{"compound": "monoclinic Au₅K₇Sb₄O₁₆", "space_group": "P2", "method": "r2SCAN", "calculated band gap [eV]": 1.5}
{"compound": "trigonal Cd₃Au₄Nb₂", "space_group": "P3̄m1", "method": "LDA", "calculated band gap [eV]": 0.0}
{"compound": "monoclinic WHf₂S₂Se₄", "space_group": "Cm", "method": "rev-vdW-DF2", "calculated band gap [eV]": 0.0}
{"compound": "tetragonal Ag₁₂Mn₃Sc", "space_group": "P4/mmm", "method": "PBEsol", "remark": "not the ground state", "calculated band gap [eV]": 0.0}
{"compound": "stannite-type SnHgCu₂Te₄", "system": "ε_biax = -1.5% in the (100) plane", "method": "HSE06", "calculated band gap [eV]": 0.3}
{"compound": "orthorhombic InSn₂Ni₃", "space_group": "Cmcm", "method": "BEEF-vdW", "calculated band gap [eV]": 0.0}
{"compound": "SrAg2GeS4", "space_group": "Pmn21", "system": "+3% biaxial strain in the (100) plane, other dimensions held", "measured": "unstrained SrAg2GeS4 (tetragonal): band gap = 1.73 eV", "method": "HSE06", "calculated band gap [eV]": 2.4}
{"compound": "trigonal VTiS₂Se₂", "space_group": "P3̄m1", "method": "LDA", "calculated band gap [eV]": 0.0}
{"compound": "Pb5SnSe6", "space_group": "P-3m1", "system": "+3% biaxial strain in the (11-20) plane, other dimensions held", "method": "HSE06", "calculated band gap [eV]": 0.6}
{"compound": "cubic Cu₄IrTi", "space_group": "F4̄3m", "system": "(001) in-plane biaxial strain of +2.4%, no out-of-plane cell relaxation", "method": "HISS", "calculated band gap [eV]": 0.0}
{"compound": "trigonal TiHf₂SiC₄", "space_group": "P3m1", "system": "ordering with P3m1 symmetry, 40% of pairs unlike", "method": "DSH", "calculated band gap [eV]": 1.7}
{"compound": "delafossite copper(I) gallium oxide", "space_group": "R3̄m", "system": "applied [11̄00]–[0001] shear of +1.12%", "measured": "unstrained CuGaO2 (R-3m): band gap = 2.55 eV (powder, optical absorption)", "method": "HSE06", "remark": "doubtful: the k-points may have missed a band edge, or a crossing of bands", "calculated band gap [eV]": 2.4}
{"compound": "monoclinic PbH₄", "space_group": "C2/c", "system": "external pressure of 1 GPa", "method": "DD-r2SCANH", "calculated band gap [eV]": 6.2}
{"compound": "orthorhombic PdNiTl₂Cs₂Se₄", "space_group": "Pmm2", "method": "PBEsol", "remark": "doubtful: the gap is so narrow that the bands may be crossed or inverted", "calculated band gap [eV]": 0.1}
{"compound": "ZrSe3", "space_group": "P21/m", "system": "+2% biaxial strain in the (001) plane", "measured": "unstrained ZrSe3 (P21/m): band gap = 1.1 eV (single crystal, 295 K, optical absorption)", "method": "rev-vdW-DF2", "calculated band gap [eV]": 0.4}
{"compound": "tetragonal SnInAuTe₄", "space_group": "I4̄", "system": "in the unit cell of AgInSnTe₄", "method": "HSE06", "calculated band gap [eV]": 0.9}